CoIr<sub>2</sub>In<sub>3</sub> (P-3m1) | r²SCAN (remark: doubtful; without LO-TO splitting) | top zone-centre optical mode 178 1/cm
SrLa<sub>2</sub>FeO<sub>5</sub> (I4/mcm) | PBE+U | formation enthalpy -3.08 eV/atom
Ta (elemental tantalum) (Im-3m), under +1.12% shear between [001] and [110] | EAM (force field) | E<sub>strained</sub> − E<sub>unstrained</sub> 0.612 meV/atom | tangential stress 0.976 GPa
BaAuN (C2/c) | PET-OMat-S (machine-learned potential) | cell volume per atom 23.9 Å³/atom
Zr<sub>3</sub>Te (I-4) | PET-OMAD-S (machine-learned potential) | B<sub>0</sub> 110 GPa
LaAgZn2 (Fm-3m) | r²SCAN | near-Fermi-level density of states (DOS, window half-width ≈ 0.2 eV) 0.401 states/eV per atom | ⟨v<sub>F</sub>⟩ 4.904 10⁵ m/s
MgGeAl2In2O8 (Cm) | r²SCAN | cell volume per atom 11.4 Å³/atom
Lu<sub>2</sub>Sc<sub>6</sub>SbAs<sub>7</sub> (Imm2) | r²SCAN | lattice parameter a 7.917 Å | b-axis length 11.16 Å | c-axis lattice parameter 7.900 Å | crystal density 6.025 g cm⁻³ | average distance from each atom to its closest neighbor 2.751 Å | shortest center-to-vertex distance in the Sb coordination polyhedron 2.826 Å
Cu3Au-type VIr<sub>3</sub> | WC | near-Fermi-level density of states (DOS, window half-width ≈ 0.2 eV) 0.563 states/eV per atom | ⟨v<sub>F</sub>⟩ 4.717 10⁵ m/s
Sn<sub>3</sub>Te<sub>4</sub> (R-3m) | TM (remark: doubtful: it includes the strain energy of another functional's geometry) | formation enthalpy -0.26 eV/atom
Nb<sub>3</sub>TiSi<sub>2</sub>Sn<sub>2</sub> (P-6m2) | HSE06 | calculated energy gap 0.00 eV
C10H3Br2Cl2IN2 (P1) | HSE06+D3 | cell volume per atom 17.6 Å³/atom [experiment: volume 16.71 Å³/atom (110 K, diffraction)]
Sn3Se4 (C2/m), -2% biaxial strain in the (001) plane | r²SCAN | near-Fermi-level density of states (DOS, window half-width ≈ 0.2 eV) 0.363 states/eV per atom | E<sub>strained</sub> − E<sub>unstrained</sub> 4.851 meV/atom | average in-plane stress (tensile positive) -1.350 GPa
HfZrTiWS<sub>8</sub> (P2/m) | rev-vdW-DF2 | cell volume per atom 20.0 Å³/atom
NbCo4Mo (C2/m) | r²SCAN | B<sub>0</sub> 198 GPa
ScIr<sub>2</sub>Al (Fm-3m) | LDA | Poisson's ratio (Hill) 0.274 | aggregate compressional wave velocity V<sub>P</sub> 5.413 km/s | transverse sound velocity v<sub>t</sub> of the polycrystalline aggregate 3.020 km/s | Debye temperature derived from elastic moduli 411.6 K